Calculated properties

L12 AuCu3 (Pm-3m)
functional: DFT-PBEsol
ΔE_f: -0.02 eV/atom
experiment: formation enthalpy = -29 kJ/mol (320 K)

CrNiAg₄ (P6₂22)
functional: DFT-PBE
ΔE_f: 0.36 eV/atom

ordered Zr₀.₅Hf₀.₅Si (Pmmm)
functional: RPBE
ΔE_f: -0.49 eV/atom

18R-ZnS (R3m), started as R3m (form 1)
functional: DFT-PBE
ΔE_f: -0.80 eV/atom
experiment: ZnS (F-43m): formation enthalpy = -206 kJ/mol (298 K, thermochemical tables)